Calculated properties

WC gives Au4Cu5 (I4/mmm) a N(E) within ~0.4 eV of EF of 0.266 states/eV per atom.
HSE06 gives a (100)-oriented surface of strontium gold silicide SrAu₃Si₂ (No. 12) (14.6 Å slab) a calculated band gap of 0.00 eV.
rev-vdW-DF2 gives bismuth incorporated on the germanium sublattice (next to 5 Ge, 2 Mo and 3 W) in tungsten molybdenum germanide WMo₄Ge₁₀ (No. 69) (1 out of 30) a N(E) within ~0.4 eV of EF of 0.268 states/eV per atom.
r2SCAN predicts that the (11-20) surface of CuGePSe (R3m) (5.8 Å film) has a N(E) within ~0.2 eV of EF of 0.483 states/eV per atom.
PBEsol+U gives the strontium uranium copper sulfide Sr₂UCu₂S₅ (No. 12) a maximum site-projected spin moment of 1.872 μ_B.
PBEsol gives Nb₄Mn₄Ru₄Al₃Ga (No. 215) a N(E) within ~0.4 eV of EF of 0.852 states/eV per atom, a spin polarization near EF of -59.62 %, a maximum site-projected spin moment of 0.911 μ_B and a formation energy referenced to the F4̄3m phases of NbMnRuGa and NbMnRuAl of -0.299 meV per atom.
LDA gives a (110)-oriented surface of yttrium molybdenum nitride YMoN₃ (No. 11) (8.9 Å slab) (remark: doubtful: it includes the strain energy of another functional's geometry) a surface energy γ of 1.15 J/m².
PBEsol+DMFT gives rhenium incorporated on the manganese sublattice in intermetallic TiMnAl₂ (No. 123) (1 out of 8) a max. long-lived d moment (PM state) of 2.604 μ_B and a largest instantaneous d-shell magnetic moment of 2.965 μ_B.
HISS gives Nb₂Pt₃S₈Se₂ (No. 164) a N(E) within ~0.4 eV of EF of 0.230 states/eV per atom.
SevenNet-l3i5 (machine-learned potential) gives a neutral Cu vacancy (site 4 of 6) in Cu11Ga3 (Pm) (28-atom cell, Ga-rich) an E_f of 0.46 eV.
LDA predicts that a neutral Se-on-Sc antisite (next to 4 As and 2 Se) in Sc2AsSe (P4/mmm) (32-atom cell) has a N(E) within ~0.4 eV of EF of 0.460 states/eV per atom.
PBEsol predicts that GeSeO (No. 144) has a calculated band gap of 1.41 eV.
mBEEF gives the (010) surface of Rb2CaSn2Se4 (C2/m) (8.3 Å film) an electron affinity χ of 3.02 eV.
r2SCAN predicts that a neutral F interstitial in TiV2MoO10 (P4) (28-atom cell) (remark: doubtful) has a maximum site-projected spin moment of 0.332 μ_B.
PBEsol predicts that the titanium manganese telluride TiMnTe₈ (No. 89) has a formation energy referenced to the P4/mcc phases of TiTe₄ and MnTe₄ of 10.25 meV per atom and a Hill-averaged Poisson ratio of 0.330.
MS1 predicts that Sb substituting for As in La2AsSe (I41/amd) (1 in 8) (remark: doubtful: it includes the strain energy of another functional's geometry) has a substitutional energy of 0.90 eV.
revPBE0 predicts that Gd substituting for In in chalcopyrite CuInSe2 (I-42d) (1 in 8) has a calculated maximum bandgap in the neighbourhood of the Fermi energy of 1.584 eV, a calculated E_gap (HOMO-LUMO) of 1.584 eV, a total magnetization of the cell of 7 μ_B and a maximum site-projected spin moment of 6.890 μ_B. As measured, undoped CuInSe2 (chalcopyrite, I-42d) has a band gap of 1.02 eV (300 K).
BEEF-vdW predicts that the palladium nickel aluminum phosphide Pd₄NiAlP (No. 123) has a N(E) within ~0.4 eV of EF of 0.268 states/eV per atom.
r2SCAN+D4 predicts that Cl substituting for Si (site 1 of 3) in orthorhombic BaSi2 (Pnma) (6.25% Cl) has a total magnetization of the cell of 1 μ_B and a maximum site-projected spin moment of 0.127 μ_B.
PBEsol predicts that the rubidium lithium yttrium chloride RbLi₂YCl₆ (No. 148) has a calculated maximum bandgap in the neighbourhood of the Fermi energy of 5.174 eV and a calculated E_gap (HOMO-LUMO) of 5.174 eV.
r2SCAN gives a neutral silver vacancy defect (site 2 of 4) in intermetallic Ag₅In₂Sn (No. 47) (simulation box of 32 atoms) an avg. 1NN radial relaxation around the defect (+ outward, − inward) of -0.048 Å and a maximum displacement of a host atom from its unrelaxed position of 0.162 Å.
r2SCAN gives lead incorporated on the silver sublattice (4-fold site) in barium palladium silver antimonide Ba₂PdAg₃Sb₄ (No. 115) (1 out of 12) a cell length a of 4.892 Å, a lattice constant c of 11.30 Å, a ⟨dNN⟩ (dopant site, 4-fold coordination) of 2.982 Å and a relative change in mean atomic volume of 1.511 %.
HISS predicts that the (11-20) surface of CdZn3S4 (R3m) (9.6 Å film) has a calculated band gap of 3.71 eV. As measured, Cd0.25Zn0.75S (alloy, P63mc) has a band gap of 3.2 eV (film, optical absorption).
PBEsol predicts that the strontium ruthenium rhodium silicide SrRuRhSi₂ (No. 119) has an elastic tensor component C33 of 117.5 GPa, an elastic tensor component C44 of 74.87 GPa, a Hill-averaged Poisson ratio of 0.209, a polycrystalline P-wave velocity of 5.519 km s⁻¹, a vt (polycrystal) of 3.349 km s⁻¹ and a ΘD (elastic) of 423.6 K.